Simulation summary

With HSE06@PBE, we obtain for rhombohedral Li7NbO6 (R3) ((10-10) biaxial strain, ε = +1%) a computed energy gap of 5.81 eV.

With DFT-LDA, we obtain for PbO (Pmn21) (on the lattice of SnO) a computed energy gap of 1.47 eV. In the lab, unstrained PbO (tetragonal, P4/nmm) shows a band gap of 1.9 eV (indirect).

Calculations on hexagonal GaP (P63mc) (same cell size and shape as GaAs) with PW91 yield a computed energy gap of 0.53 eV. In the lab, GaP (P63mc) shows a band gap of 2.19 eV (nanostructure, film, 10 K, photoluminescence excitation).

With DFT-LDA, we obtain for orthorhombic HfZr3O8 (Pmm2) (+2.4% uniaxial deformation along [001]) a computed energy gap of 4.08 eV.